Simulation summary

We ran GGA-PBE on LuO6RuSr2 (space group P2_1/c) and found that its highest magnetic moment on any atom is 1.47 Bohr magnetons, its μ_0M_s is 0.00 T and its magnetic energy difference ΔE = E_other − EFM (lowest-energy other order) is -62 meV per magnetic atom. Measurements on LuO6RuSr2 (P21/c) find an ordered moment of 2.1 μB (powder, for Ru, neutron diffraction).